Calculated properties

At the revPBE level, B2 RuAl in Pm-3m, no. 221 (at 6 GPa) shows a calculated VBM–CBM gap of 0.00 eV. In the lab, RuAl (Pm-3m) at ambient pressure shows a band gap of 0 eV (metallic, no gap).